| formula | space group | system | method | remark | result | lab value |
|---|---|---|---|---|---|---|
| B2 YIr | Pm-3m | (211) face | PBE | - | γ_surf 1.51 J/m² | - |
| Cd–O in GaN | - | - | VASP (PBE+U) | - | transition level referenced to the VBM 0.2062 eV; log10(h⁺ capture coeff.) -6.48 cm³/s; T_peak (DLTS) 99.8 K; emission energy 2.83 eV | - |
| Sc3CO2 | I4/mmm | (110) face | r²SCAN | - | electron work function 2.18 eV | - |
| LiSbO3 | Pnna | - | HSE06 | - | calculated E_gap 4.28 eV | - |
| alpha-BeSO4 | - | - | r2SCAN+rVV10 | - | cell volume per atom 11.3 Å3/atom | volume 11.59 Å³/atom (diffraction) |
| Hf2Al intermetallic | I4/mcm | (211) face | r²SCAN | - | γ_surf 1.94 J/m² | - |
| lone Zr in HfO2, 3.2 nm on 1.6 nm of SiO2 | - | - | HSE06 trap levels in a Markov noise model with charge-sheet steps | - | common logarithm of the RTN level in µV 2.29 | - |
| MgRhCu4 | Cmmm | (010) surface | RPBE | - | adsorption energy of atomic carbon at the GGA-RPBE level 1.69 eV | - |
| LaAu intermetallic | Pm-3m | (110) face | PBE | - | γ_surf 0.70 J/m² | - |
| magnesium nickel arsenide (MgNiAs) | Pnma | - | r²SCAN | - | formation energy -0.50 eV atom⁻¹ | - |
| copper tungsten selenide (Cu2WSe4) | I-42m | - | HSE06 | - | calculated E_gap 1.91 eV | - |
| H in Rh doped with 10 ppm Ir under +1 GPa at T = 135 °C | - | - | PBE with harmonic solubility and trapping | positive pressure is hydrostatic tension | log₁₀[K_S,app/(mol m⁻³ Pa^−½)] -2.86 | - |